| Crystal | Space group | Case | Theory | Electron affinity [eV] | observed |
|---|---|---|---|---|---|
| HfZr2S6 | P-31m | sheet, 3 layers | HSEsol | 5.18 | - |
| SnZrS<sub>4</sub> | P2<sub>1</sub>/m | nanosheet, thickness of 2 layers | rVV10 | 5.61 | - |
| rocksalt tin selenide (110) surface | Fm-3m | 8.4 Å thick | optB88-vdW | 3.93 | SnSe (orthorhombic (GeS-type, Pnma)): electron affinity = 4.03 eV ((100) face, photoemission plus optical absorption) |
| ordered Mg<sub>0.2</sub>Hg<sub>0.8</sub>S<sub>0.2</sub>Te<sub>0.8</sub> (100) surface | I-4m2 | 4.5 Å thick | N12-SX | 3.85 | - |